Calculated properties

Sn2GeSe3 (P3m1) | DFT-r2SCAN | average volume per atom 26.5 A^3/atom
Cd4SSeTe2 (Amm2) | Stillinger-Weber (force field) | average volume per atom 29.9 A^3/atom
CrBa2SbO6 (Fm-3m) | DFT-r2SCAN | average volume per atom 13.1 A^3/atom
ZnHgMgSe3 (P3m1) | DFT-PBEsol | average volume per atom 25.7 A^3/atom
Al3Mo (P4/mmm) | DFT-r2SCAN | average volume per atom 15.5 A^3/atom; vs experimental value: Al3Mo (Cm): volume = 15.11 Å³/atom (diffraction)
TiBaP2 (C2/m) | r2SCAN+D3(BJ)+SOC | average volume per atom 22.4 A^3/atom
Zn2Cd2STe3 (P3m1) | AM05 | average volume per atom 28.6 A^3/atom
InScN2 (R-3m), (0001) in-plane biaxial strain of +1.6% | DFT (LDA) | average volume per atom 11.9 A^3/atom
Al2Ga3AsSb4 (Imm2) | r2SCAN-L | average volume per atom 27.9 A^3/atom
Heusler TiCo2Al (Fm-3m) | DFT-r2SCAN | average volume per atom 12.2 A^3/atom
CuCNSe (R3m) | PET-OMAD-S (machine-learned potential) | average volume per atom 19.1 A^3/atom
BiZr4Ti4Sb3 (Amm2) | DFT-PBEsol | average volume per atom 20.6 A^3/atom
3R-NbSe2 (R3m), -0.5% uniaxial strain along [11-20] | DFT (LDA) | average volume per atom 20.3 A^3/atom; vs experimental value: unstrained NbSe2 (R3m): volume = 21.62 Å³/atom (diffraction)
AlScN2 (P4/mmm), external pressure of 6 GPa | PET-OMat-S (machine-learned potential) | average volume per atom 9.9 A^3/atom
Ga2GeTe (I-42d) | r2SCAN-L | average volume per atom 26.7 A^3/atom
Bi2Fe (I4/mcm) | TM | average volume per atom 22.3 A^3/atom